DFT results

According to r2SCAN, Ca4ReN4 [P-1] has a highest magnetic moment on any atom of 0.16 Bohr magnetons, a μ_0M_s of 0.00 T and an E(lowest non-FM order) − E(FM) of -24 meV per magnetic atom.
At the r2SCAN level, TiNiRh2 [P4/mmm] shows a cell volume per atom of 13.1 Å³ per atom.
At the HSE06 level, cubic Ge3O8Zn2 [P4_332] shows a computed smallest direct gap of 4.63 eV.
At the HSEsol level, tetragonal Cd23Mg8PbSe32 [P-42m] shows a ΔE_f of -0.88 eV/atom.
At the r2SCAN level, monoclinic InTa4 [C2/m] shows a magnetization M of 0.00 μ_B/atom.
According to the study of doping limits (r²SCAN, against HSE06's band edges), La3AlSe6 [Cmc21] has an n-type doping limit below the conduction band minimum of -0.03 eV, a p-type Fermi-level pinning energy above the valence-band maximum of 0.26 eV and a minimum of the electron and hole doping limits of -0.03 eV.
At the r2SCAN level, tetragonal Ba5Bi3O (100) [I4/mcm] shows a r2SCAN molecular adsorption energy of CH4 of -0.16 eV.
According to HSE06, triclinic I4InLiO12 [P-1] has a computed energy gap of 4.71 eV. Measurements on I4InLiO12 (P-1) find a band gap of 4.27 eV (optical diffuse reflectance).
At the r2SCAN level, orthorhombic Ge5Ni3Sc2 [Cmc2_1] shows a crystallographic density D_x of 6.91 g cm⁻³, an energy relative to competing phases of 55 meV/atom, a cohesive energy (E_coh) of 4.66 eV/atom and a DOS at the Fermi level of 0.34 per eV per atom.
According to r2SCAN, orthorhombic FeGaMn (113) [Pnma] has a surface energy σ of 1.81 J/m².
According to r²SCAN+rVV10, a neutral Ge vacancy in Hg2GeTe4 [I-42m] (Ge-rich) has a formation enthalpy of 1.30 eV.
According to r2SCAN, the (11-2) surface of Cu13Si2 [P-1] has an electron work function of 4.91 eV.
At the RPA, on RPBE's structures level, orthorhombic CuNi2Ti (001) [Pmmn] (sites: 1) shows a ΔE_Cl* (RPA) of -1.65 eV, an E_ads^RPA(OH) of -0.96 eV and a RPA relative adsorption energy E_ad(Cl) − E_ad(OH) of -0.69 eV.
At the r2SCAN level, monoclinic BeCuGaSe3 [Cc] shows a ΔE_f of -0.67 eV/atom.
According to r2SCAN, rhombohedral O8Ru2Sr [R-3] has a cell volume per atom of 15.9 Å³ per atom.
According to r2SCAN, monoclinic O19Sr7W4 [C2/m] has a magnetization M of 0.00 μ_B/atom.
At the r2SCAN level, epsilon-Ag2O11V4 shows a static dielectric constant ε_0 of 33.7.
According to r²SCAN, with faces that a learned potential relaxed and DFT didn't, monoclinic Ga2Mn3O8 [C2/m] has a formation energy of a 5 nm nanoparticle from MLIP-relaxed slabs (no DFT relaxation) of -1.939 eV/atom.
According to HSE06, triclinic Mo3Nb8O32Os [P1] has a computed energy gap of 1.59 eV.
At the r2SCAN level, monoclinic Cu5Sn2Te7 [C2] shows a modulus of elasticity in shear of 22 GPa and an elastic modulus (E) of 57 GPa.
According to the study of a defect (r²SCAN+rVV10, against HSE06's band edges), a substitutional lead impurity at the scandium site (Pb(Sc)) in monoclinic GeSc2Te4 [C2/m] has an E_f(defect) at E_F = (E_V + E_C)/2 for the most favorable chemical potentials of 0.32 eV and a defect formation energy E_f (most stable site, E_F at mid-gap, growth conditions favoring the defect) of 0.32 eV.
According to r2SCAN, TiPd2 [I4/mmm] has a magnetization M of 0.00 μ_B/atom.
According to r2SCAN, FeIr7 [Fm-3m] has a cell volume per atom of 14.0 Å³ per atom.
At the r2SCAN level, monoclinic BiBr4Li [P2/c] shows a crystallographic density D_x of 4.87 g cm⁻³, an energy relative to competing phases of 28 meV/atom and a cohesive energy (E_coh) of 2.64 eV/atom.
At the r2SCAN level, TiCrAs2 [P-3m1] shows a magnetization M of 0.00 μ_B/atom.
At the r2SCAN level, Bi12In3WO28 [P1] shows a modulus of elasticity in shear of 45 GPa and an elastic modulus (E) of 116 GPa.
At the r2SCAN level, Cd2SnO4 [R-3] shows a computed energy gap of 1.03 eV.
According to r²SCAN+rVV10, trigonal Cu4MnTe4 [P-3m1] has a magnetization M of 0.00 μ_B/atom.
At the r²SCAN+rVV10 level, tetragonal PtSb8Te7U8 [I4mm] shows a cell volume per atom of 28.3 Å³ per atom.
According to r2SCAN, tetragonal OTa54 [P4/mmm] (no spin) has a ΔE_f of -0.08 eV/atom.
According to r2SCAN, orthorhombic AuK3Te [Pnma] has a computed energy gap of 2.04 eV.
According to r²SCAN+rVV10, hexagonal CoGaZr [P-62m] (remark: the magnetic order is undecided) has a magnetization M of 0.09 μ_B/atom.